At the DFT-LDA level, Pd2LiBi [Fm-3m] shows a computed E_g of 0.00 eV.
At the r²SCAN level, IrNi3Si4 [Pm] (-0.75% biaxial strain in the (010) plane) shows a volume per atom of 12.5 Å3/atom.
At the GGA-PBEsol level, HgPbSSe [P4/mmm] shows a formation enthalpy of -0.29 eV per atom.
At the DFT-LDA level, O8Rb3Ta [I-42m] shows a volume per atom of 15.3 Å3/atom. Measurements on O8Rb3Ta (I-42m) find a volume of 16.76 Å³/atom (diffraction).
According to GGA-PBE, CoPd [P-3m1] ((0001) in-plane biaxial strain of -3%) (remark: not the ground state) has a lattice strain perpendicular to the (0001) planes of 2.394 %.
At the LAK level, O5Pb2Sn2Te [I422] (P = 2 GPa) shows a density of states N(E) averaged over approximately E_F ± 0.2 eV of 0.131 states/eV per atom.
At the GGA-PBEsol level, a 2D form of NbS6W2 (biaxial in-plane strain ε = +1%) shows a density of states N(E) averaged over approximately E_F ± 0.2 eV of 0.318 states/eV per atom, an E_strain of 2.771 meV atom⁻¹ and a mean normal membrane stress (tension positive) of 1.595 N/m.
At the r²SCAN+D3(BJ) level, K2Te [Fm-3m] (+4.5% shear strain between [001] and [110]) shows a computed E_g (direct) of 2.889 eV.
According to MACE-MPA-0 (machine-learned potential), BaCCo2N [Fmmm] (+3% biaxial strain in (001), no Poisson relaxation) has an E_strain of 30.16 meV atom⁻¹ and an avg. in-plane stress (+ = tension) of 8.852 GPa.
According to GGA-PBE, PdPt3Si4 [Pm] ((001) in-plane biaxial strain of -1.6%) has a distance from Pd to its farthest first-shell neighbor of 2.933 Å and a lattice strain perpendicular to the (001) planes of 1.589 %.
At the r²SCAN level, double perovskite Ba2CaIrO6 (under uniaxial strain of +1.6% in the [001] direction) (remark: not the ground state) shows a maximum spin magnetic moment on a single atom of 0.000 μB.
According to vdW-DF-C09, As3Ga2In [P3m1] ((10-10) in-plane biaxial strain of +0.8%) has a volume per atom of 25.4 Å3/atom.
At the r²SCAN level, GaBNAs [R3m] (at 2 GPa) shows a volume per atom of 13.1 Å3/atom.
At the GGA-PBE level, Ge4Sn3Te7 [C2/m] (+3% biaxial strain in (010), no Poisson relaxation) shows an E_strain of 15.44 meV atom⁻¹ and an avg. in-plane stress (+ = tension) of 2.471 GPa.
At the GFN1-xTB (tight binding) level, wurtzite Si0.5Ge0.5 [P63mc] (-4.5% [11-20] uniaxial strain, lateral dimensions fixed) shows a computed E_g (direct) of 1.157 eV.
At the PBE+D3 level, CuF2I2Sb [P4mm] shows a density of states N(E) averaged over approximately E_F ± 0.2 eV of 0.096 states/eV per atom.